## disilicon dinitride oxide (space group Imm2, orthorhombic)
DFT (PBEsol) results
bulk modulus: 115 GPa

## N5 Sb3 (space group Cmcm, orthorhombic), +2.4% uniaxial strain along [001]
PET-OMat-S (machine-learned potential) results
volume: 14.3 Å³ per atom

## CuAu-ordered GaP0.5As0.5 (space group P-4m2, tetragonal), +2% biaxial strain in the (100) plane, other dimensions held
HSE06@PBE results
calculated band gap: 1.15 eV
measured: unstrained GaP0.5As0.5 (alloy, F-43m): band gap = 2.0 eV (300 K)

## titanium (space group P6/mmm, hexagonal), +3% biaxial strain in the (10-10) plane
GFN1-xTB (tight binding) results
energy relative to the unstrained cell: 23.40 meV/atom
mean in-plane stress, positive in tension: 6.029 GPa

## Al1 La1 Nb1 O6 Pb1 (space group F-43m, cubic), -4.5% biaxial strain in the (001) plane, other dimensions held
r2SCAN meta-GGA results
mean distance to the nearest neighbour: 2.005 Å
shortest distance from Al to its first shell of neighbours: 1.799 Å
longest distance from Al to its first shell of neighbours: 1.899 Å

## Ir1 Ru1 (space group P4/mmm, tetragonal)
DFT (PBEsol) results
formation energy: -0.02 eV per atom

## Se1 Te1 W1, 2D sheet, -1% uniaxial strain in its plane, at right angles to a shortest lattice vector
Stillinger-Weber (force field) results
energy relative to the unstrained cell: 1.087 meV/atom
uniaxial stress, positive in tension: -1.036 N/m

## Al3 As5 Ga3 Sb1 (space group Cm, monoclinic)
MACE-MPA-0+D3(BJ) (machine-learned potential) results
bulk modulus: 75 GPa

## Ca1 Cl5 Cr1 (space group C2/c, monoclinic), no spin
DFT (PBEsol) results
lattice constant a: 10.50 Å
lattice constant b: 7.557 Å
lattice constant c: 8.818 Å
density: 2.757 g/cm³
mean distance to the nearest neighbour: 2.346 Å

## O3-NaScO2
PET-MAD-S 1.6+D3(BJ) (machine-learned potential) results
volume: 11.4 Å³ per atom
measured: volume = 11.77 Å³/atom (diffraction)

## SrTiO3 (space group Amm2), +1.6% uniaxial strain along [100]
DFT-LDA results
remark: doubtful: the cell may not be fully relaxed
mean electronic relative permittivity: 6.312
measured: unstrained SrTiO3 (Pm-3m): electronic permittivity = 6.1 (refractive index squared)

## Ni1 Ru1 (space group R-3m, rhombohedral)
WC results
density of states within about 0.2 eV of the Fermi level: 1.335 states/eV per atom
mean Fermi velocity: 3.614 10⁵ m/s

## fcc hafnium
MACE-MPA-0 (machine-learned potential) results
elastic Debye temperature: 180.4 K
measured: Hf (phase not stated): Debye temperature = 252 K (mostly from low-temperature calorimetry)

## ordered Ta0.25Nb0.75S2 (space group P2/m, monoclinic)
r2SCAN meta-GGA results
density: 4.990 g/cm³
mean distance to the nearest neighbour: 2.431 Å
lattice constant a: 6.224 Å
lattice constant b: 3.362 Å
lattice constant c: 11.39 Å
β of the conventional cell: 90.13 °

## Ga2PSb (space group R3m), at 8 GPa
DFT-LDA results
remark: without LO-TO splitting
highest zone-center phonon frequency: 396 cm⁻¹

## N2 O1 Zr2 (space group C2/m, monoclinic)
SevenNet-l3i5 (machine-learned potential) results
formation energy: -2.02 eV per atom

## Ag3Cu3In2 (space group Pm)
PET-OMat-S (machine-learned potential) results
bulk modulus: 90 GPa

## As1 Ga3 P2 (space group Imm2, orthorhombic)
DFT (PBEsol) results
remark: doubtful
mean electron effective mass: 0.08 electron masses

## Mo3 Sb2 (space group R-3m, rhombohedral)
revTPSS results
volume: 19.1 Å³ per atom

## Ge3 Pb1 Se4 (space group Cm, monoclinic)
r2SCAN meta-GGA results
remark: doubtful
hole mass (harmonic mean over directions): 0.139 m_e

## ordered Ge1.5Si1.5N4 (space group P-6, hexagonal), +2% biaxial strain in the (0001) plane
DFT (PBE) results
energy relative to the unstrained cell: 12.86 meV/atom
mean in-plane stress, positive in tension: 8.648 GPa

## Zr4AgCu (space group C2/m), +1.5% uniaxial strain along [010]
r2SCAN meta-GGA results
density of states within about 0.2 eV of the Fermi level: 0.606 states/eV per atom
energy relative to the unstrained cell: 1.491 meV/atom
uniaxial stress, positive in tension: 1.588 GPa

## S4 Sn1 Ti1 (space group P-3m1, trigonal), +1.6% biaxial strain in the (0001) plane
SevenNet-0+D3(BJ) (machine-learned potential) results
energy relative to the unstrained cell: 4.778 meV/atom
mean in-plane stress, positive in tension: 2.302 GPa

## Cd1 O4 Sn1 Zn1 (space group Imma, orthorhombic)
MACE-MPA-0 (machine-learned potential) results
bulk modulus: 125 GPa